DFT results

Q: What does PBEsol+DMFT give for CsCl-type CoFe ((111) biaxial strain, ε∥ = -3%, ε⊥ = 0)?
A: The largest long-lived d-shell local moment in the paramagnetic state is 2.254 μ_B and the largest instantaneous d-shell magnetic moment is 2.579 μ_B.

Task: estimate the DFT (r2SCAN) result for In5Al2AsSb6 (R3m) (remark: without LO-TO splitting).
Answer: highest phonon wavenumber at q = 0 (without LO–TO splitting) 349 cm-1

Q: What does HISS give for tin(IV) sulfide (Fd3̄m, No. 227) (+5.4% shear deformation between [001] and [110])?
A: The calculated Eg^dir is 2.294 eV.
In experiments on unstrained SnS2 (P-3m1), the smallest direct gap is 2.88 eV (optical measurement).

Task: estimate the HISS result for In₄Al₂NSb₅ (Pm, No. 6).
Answer: average volume per atom 28.6 Å³ per atom

Q: What does DFT (r2SCAN) give for NbRuGe (P6̄m2, No. 187)?
A: The lowest zone-center optical phonon frequency (negative if imaginary) is 118.0 cm-1.

Q: What does HISS give for MnP-type vanadium(II) sulfide (+1.5% shear deformation between [001] and [100])?
A: The D(E) averaged from about 0.2 eV below to about 0.2 eV above EF is 0.324 states/eV per atom, the strain energy is 0.840 meV atom⁻¹ and the σ_shear is 1.413 GPa.

Q: What does DD-r2SCANH give for MgBi₂Te₄ (R3̄m, No. 166) (+1.2% shear deformation between [0001] and [11̄00])?
A: The calculated Eg^dir is 1.240 eV.

Task: estimate the DFT (PBEsol) result for FrLaO₂ (P6₃/mmc, No. 194) (remark: without LO-TO splitting).
Answer: highest phonon wavenumber at q = 0 (without LO–TO splitting) 416 cm-1

Q: What does HISS+SOC give for Rb5InC2O6F2 (Pm)?
A: The average volume per atom is 19.2 Å³ per atom.

Q: What does hybrid DFT (HSE06) give for BaMgAg2V2O8 (P-3) (+2.25% uniaxial strain along [1-100], other dimensions held)?
A: The lowest zone-center optical phonon frequency (negative if imaginary) is 33.57 cm-1.

Task: estimate the r2SCAN+D3(BJ)-ATM result for Cs₃Rb₂AuSb₂ (R3̄m, No. 166).
Answer: lowest zone-center optical phonon frequency (negative if imaginary) 33.05 cm-1, mean electronic dielectric constant ε∞ 6.201 and isotropically averaged refractive index n(λ → ∞) 2.490

Q: What does DFT (r2SCAN) give for YMnAl2 (Cmcm)?
A: The D_calc is 4.243 g/cm3, the mean NN distance is 2.714 Å, the a is 4.359 Å, the lattice constant b is 10.50 Å, the c-axis lattice parameter is 6.767 Å and the Mn-site bond length averaged over the 9 nearest neighbours is 2.802 Å.

Q: What does PET-OMAD-S (machine-learned potential) give for cadmium diarsenide (Pna2₁, No. 33)?
A: The E_form is -0.02 eV per atom.
As measured, CdAs2 (tetragonal, I4122) has a formation enthalpy of -17.5 kJ/mol (298 K).

Task: estimate the HSE06+D3(BJ) result for Y₃Ge₂ (R3̄m, No. 166).
Answer: calculated E_gap 0.00 eV

Q: What does HSE12s give for NiIr₃ (Pm3̄m, No. 221) (remark: doubtful)?
A: The average volume per atom is 13.4 Å³ per atom.

Q: What does DFT (PBEsol) give for calcium disulphide (Cmcm, No. 63)?
A: The lowest zone-center optical phonon frequency (negative if imaginary) is -68.83 cm-1.